{"formula": "ZrHfSi₂O₈", "sg": "I4̄m2", "case": "-4.5% biaxial strain in the (001) plane, other dimensions held", "xc": "PET-OMAD-S (machine-learned potential)", "strain energy per atom [meV/atom]": 75.86, "mean biaxial stress (tension positive) [GPa]": -28.42}
{"formula": "CoHfSiGe", "sg": "Pm", "xc": "MACE-MPA-0 (machine-learned potential)", "mean atomic volume [Å³/atom]": 16}
{"formula": "Sn₂CSi₅", "sg": "Cmm2", "xc": "LDA", "mean atomic volume [Å³/atom]": 20}
{"formula": "tantalum niobium chromium nitride (Ta₂Nb₂CrN₅)", "sg": "C2/m", "xc": "PBEsol", "calculated energy gap [eV]": 0.0}
{"formula": "lutetium titanium aluminum oxide (Lu₂TiAlO₆)", "sg": "I4/m", "xc": "PBEsol", "density of electronic states g(E) within roughly 0.2 eV on either side of the Fermi level [states/eV per atom]": 0.514, "spin polarisation of the electronic states near the Fermi level [%]": 90.88, "highest spin magnetic moment among all atomic sites [μ_B]": 0.603}
{"formula": "distrontium rhodate", "sg": "I4/mmm", "xc": "vdW-DF-cx", "total magnetic moment per atom [μB/atom]": 0.1}
{"formula": "cubic lanthanum orthoferrite", "case": "at 4 GPa", "xc": "WC", "remark": "doubtful", "total magnetic moment per atom [μB/atom]": 0.5, "lab value": "LaFeO3 (orthorhombic perovskite, Pnma) at ambient pressure: saturation moment per atom = 0.0088 μB (single crystal, in a saturating field, weak ferromagnetic moment of canted antiferromagnet)"}
{"formula": "Cs2AgBiCl6 double perovskite", "sg": "Fm-3m", "xc": "r²SCAN", "mean atomic volume [Å³/atom]": 32, "lab value": "volume = 31.43 Å³/atom (293 K, diffraction)"}
{"formula": "Ga₂TeSe", "sg": "P3m1", "xc": "r²SCAN+D3(BJ)", "mean atomic volume [Å³/atom]": 27}
{"formula": "Ga₄TeSe₂S", "sg": "R3m", "case": "-2.4% biaxial strain in the (0001) plane", "xc": "PBE+D3(BJ)", "electron band mass [m_0]": 0.33}
{"formula": "wurtzite magnesia", "sg": "P6₃mc", "xc": "PBE+U", "mean atomic volume [Å³/atom]": 12, "lab value": "MgO (Fm-3m): volume = 9.34 Å³/atom (diffraction)"}
{"formula": "PbZnSSe", "sg": "P3m1", "xc": "LDA", "mean atomic volume [Å³/atom]": 27}